First-principles data

We ran GGA-PBE on TiSiC$_2$ (space group P3m1, trigonal) and found that its static dielectric constant is 19.4. We ran GGA-PBEsol on CaMgC2O6 (space group R-3) (on the lattice of CaCdC2O6) and found that its static dielectric constant is 9.7. When unstrained CaMgC2O6 (dolomite, R-3) is measured, the static permittivity is 8. When diamond (carbon) is calculated with DFT-LDA, the static dielectric constant is 5.8. In the lab, it shows a static permittivity of 5.7 (diamond, dc). When ordered In$_{0.75}$Sc$_{0.25}$N (space group P$\bar{4}$3m, cubic) (lattice parameters set to Y$_3$ScN$_4$ values) is calculated with GGA-PBE (remark: doubtful), the static dielectric constant is 16.3. When BeO (space group F-43m) is calculated with GGA-PBEsol, the static dielectric constant is 7.0. Experiment gives BeO (P63mc) a static permittivity of 6.8 (99.5% BeO ceramic). We ran GGA-PBE on ordered Ge$_{0.5}$Si$_{0.5}$O$_2$ (space group I$\bar{4}$, tetragonal) (biaxially strained by +2.25% in the (001) plane) and found that its static dielectric constant is 4.5. We ran DFT-LDA on TiO$_2$ (titanium dioxide) (space group Fd$\bar{3}$m, cubic) (biaxially strained by +0.75% in the (001) plane) and found that its static dielectric constant is 6.9. When unstrained TiO2 (rutile, P42/mnm) is measured, the static permittivity is 85 (ceramic). We ran r²SCAN on MgIn2HfO6 (space group P-3m1) (+2.25% uniaxial strain along [11-20]) and found that its static dielectric constant is 19.9. When Na$_2$SiO$_3$ (sodium metasilicate) (space group Cmc2$_1$, orthorhombic) (biaxially strained by -1% in the (010) plane) is calculated with GGA-PBEsol, the static dielectric constant is 5.3. We ran GGA-PBEsol on K2ClBr (space group C2/m) (+2.25% shear strain between [100] and [010]) and found that its static dielectric constant is 5.4. When ThO2 (space group Fm-3m) (-1% biaxial strain in the (001) plane) is calculated with GGA-PBEsol, the static dielectric constant is 18.9. In experiments on unstrained ThO2 (Fm-3m), the static permittivity is 18.9 (low-frequency dielectric measurement). When ZrMg$_4$SiO$_8$ (space group C2/m, monoclinic) is calculated with GGA-PBE, the static dielectric constant is 15.7. We ran GGA-PBE on Ruddlesden-Popper barium orthoplumbate (space group I4/mmm, tetragonal) (sheared by +1.8% between the [001] and [110] axes) and found that its static dielectric constant is 40.4. We ran GGA-PBEsol on TiSiO$_4$ (titanium orthosilicate) (space group F$\bar{4}$3m, cubic) and found that its static dielectric constant is 4.9. In the lab, Ti0.5Si0.5O2 (alloy) shows a static permittivity of 23 (sol-gel film calcined at 600 C, 0.5 kHz to 13 MHz, approximate). When ScSi$_2$TaO$_8$ (space group I$\bar{4}$m2, tetragonal) is calculated with DFT-LDA, the static dielectric constant is 12.8. We ran revPBE on rock-salt rubidium fluoride (space group Fm$\bar{3}$m, cubic) and found that its static dielectric constant is 9.1. As measured, it has a static permittivity of 6.5 (table mostly at 300 K). We ran GGA-PBEsol on ZnIn2Se4 (space group I-4) (remark: doubtful) and found that its static dielectric constant is 11.6. When Tl2As2HfS6 (space group P-3) is calculated with GGA-PBE, the static dielectric constant is 22.4. When GaScYN$_3$ (space group P3m1, trigonal) ((0001)-plane biaxial strain: -3%, cell clamped out of plane) is calculated with GGA-PBE, the static dielectric constant is 43.6. We ran GGA-PBE on wurtzite magnesium telluride (biaxially strained by +1.5% in the (10$\bar{1}$0) plane) and found that its static dielectric constant is 8.1. Experiment gives unstrained MgTe (β, wurtzite, P63mc) a static permittivity of 6.1. We ran GGA-PBEsol on hexagonal La2O3 (space group P-3m1) (-3% biaxial strain in the (11-20) plane) and found that its static dielectric constant is 24.4. Experimentally, unstrained La2O3 (P-3m1) has a static permittivity of 30 (approximate). When Li3VO4 (space group Pmn21) (-0.8% uniaxial strain along [010]) is calculated with GGA-PBE, the static dielectric constant is 6.9. In the lab, unstrained Li3VO4 (Pmn21) shows a static permittivity of 6.65 (powder, microwave dielectric measurement). We ran GGA-PBEsol on ordered Hf$_{0.5}$Zr$_{0.5}$O$_2$ (space group P$\bar{4}$m2, tetragonal) (biaxially strained by +0.5% in the (001) plane) and found that its static dielectric constant is 67.5. Measurements on Hf0.5Zr0.5O2 (ferroelectric orthorhombic, Pca21) find a static permittivity of 40 (film, 10 nm, C-V measurement). When NaCl-type cesium bromide (at 3 GPa) is calculated with GGA-PBE, the static dielectric constant is 4.7. Measurements on CsBr (Pm-3m) at ambient pressure find a static permittivity of 6.51 (298 K, at 1 MHz).